Calculated properties

formula; space group; case; experiment; method; remark; result
Ag3GaAl2(010); Pmmn; 17.5 Å film; -; optB86b-vdW; -; work function 4.2 eV
Fr2AsOF5; I4mm; neutral missing F atom (site 1 of 2), 36-atom cell; -; PBEsol; doubtful: the cell isn't fully relaxed; "net spin moment of the cell 1 μB; largest spin moment on one atom 0.144 μB"
YCu3Al2; P6/mmm; neutral Y-on-Al antisite, 54-atom cell, from the pure elements; -; mBEEF; doubtful: it includes the strain energy of another functional's geometry; formation energy 2.0 eV
PdTl2F6; P-3m1; (10-10) surface, 10.2 Å film; -; HSE06; -; calculated smallest direct gap 3.744 eV
Hf4N5; I4/m; -; -; mBEEF; doubtful: it includes the strain energy of another functional's geometry; formation energy -1.8 eV per atom
Mg5In6Al; Immm; neutral Al-on-Mg antisite defect (site 3 of 3), 36-atom cell, from the pure elements; -; LDA; doubtful: it includes the strain energy of another functional's geometry; formation energy 0.6 eV
NbAu2; P6/mmm; substitutional Zn on the Au site, 1 in 18; -; r²SCAN; -; "lattice constant a 4.648 Å; lattice constant c 2.742 Å; mean distance from the doped site to its 11 nearest neighbours 2.849 Å; change in volume per atom -0.631 %"
Na2InRhSe4; P2/m; -; -; LDA; doubtful: it includes the strain energy of another functional's geometry; energy of mixing from NaRhSe2 and NaInSe2 in the R-3m structure 16.07 meV/atom
ZrTi6Ge4; C2/m; -; -; r²SCAN; -; density of states within about 0.4 eV of the Fermi level 0.902 states/eV per atom
Fe6BGe2; P-62m; -; -; PBEsol; -; volume 11 Å³ per atom
Ti2Se3(010); P21/m; 8.8 Å film; -; GAM; doubtful: it includes the strain energy of another functional's geometry; surface energy 0.4 J/m²
TaNO; C2/m; -; volume = 13.51 Å³/atom (diffraction); LDA; -; volume 13 Å³ per atom
AuZn2Ga; -; (110) thin film, about 7 Å thick, with Ag for the outermost Au; -; rMS-RPBEl; -; density of states within about 0.2 eV of the Fermi level 0.276 states/eV per atom
Sb2SSeTe; -; sheet; -; SCAN+rVV10; doubtful; ionization potential 5.7 eV
Ti3B2; P4/mbm; neutral missing Ti atom (12-fold site), 30-atom cell; -; AM05; -; density of states within about 0.4 eV of the Fermi level 0.874 states/eV per atom
Y4AuCu2Zn; R-3m; substitutional Li on the Au site, 1 in 4; -; PBEsol; -; substitution energy 1.9 eV
In9GaPb2; Pmmm; -; -; PET-OMAD-S (machine-learned potential); doubtful: it relaxed to a cell whose proportions differ from the given one's by over 8%; bulk modulus 42 GPa
Mg3PtPd2Ga3(10-10); P-62m; 18.0 Å film; -; r²SCAN; -; surface energy 1.3 J/m²
wurtzite indium nitride; P63mc; substitutional Cl on the N site, 1 in 18; -; PBEsol; doubtful; substitution energy 0.5 eV
Ti2Mo2SeTe7; P3m1; substitutional P on the Te site (site 2 of 7), 1 in 21; -; r²SCAN+rVV10; -; density of states within about 0.4 eV of the Fermi level 0.319 states/eV per atom
orthorhombic CaGe2O5; -; substitutional Sn on the Ca site, 1 in 4; -; HSE06; -; "calculated widest gap near the Fermi level 1.992 eV; calculated gap between filled and empty levels 1.992 eV"
FePd2S2; Ibam; -; -; HSE06; -; calculated band gap 0.0 eV
Mo5Pt4; I4/mmm; -; -; MEAM (force field); -; "elastic constant C44 138.7 GPa; Poisson's ratio (Hill average) 0.343; longitudinal speed of sound in a polycrystal 5.122 km/s; transverse speed of sound in a polycrystal 2.503 km/s; elastic Debye temperature 339.6 K"
Ga7AlSe5S3; P3m1; Ge substituting for Ga (site 4 of 7), 1 in 21; -; r²SCAN+rVV10; doubtful; "net spin moment of the cell 0.250 μB; largest spin moment on one atom 0.051 μB"
ZnInPS(11-20); R3m; 8.0 Å film; -; HSE06; -; ionization potential 6.2 eV
ZrTi2Fe3; P4/mmm; -; -; EAM (force field); -; lowest optical phonon at the zone centre (negative if imaginary) 118.8 cm⁻¹
Fr2MoCl6; Fm-3m; -; -; r²SCAN+D3(BJ); -; "density of states within about 0.4 eV of the Fermi level 0.444 states/eV per atom; spin polarisation near the Fermi level 100 %; largest spin moment on one atom 1.563 μB"
IGZO (InGaZnO4); R3m; substitutional Nb on the Zn site, 1 in 4; -; PET-OMat-S (machine-learned potential); -; substitution energy 0.6 eV
Y2Rh2Zn(100); C2/c; 14.3 Å film; -; HSE12s; -; density of states within about 0.2 eV of the Fermi level 0.451 states/eV per atom
ScTiCo2; P4/mmm; substitutional Y on the Sc site, 1 in 8; -; BEEF-vdW; doubtful: it includes the strain energy of another functional's geometry; substitution energy 0.8 eV
Al6Ge5; R-3c; substitutional Co on the Al site, 1 in 24; -; MACE-MPA-0 (machine-learned potential); -; substitution energy 0.2 eV
MoRu2Ni; P4/mmm; neutral missing Ni atom, 32-atom cell; -; r²SCAN; -; "mean outward shift of the defect site's first shell of neighbours -0.018 Å; largest shift of a host atom 0.053 Å"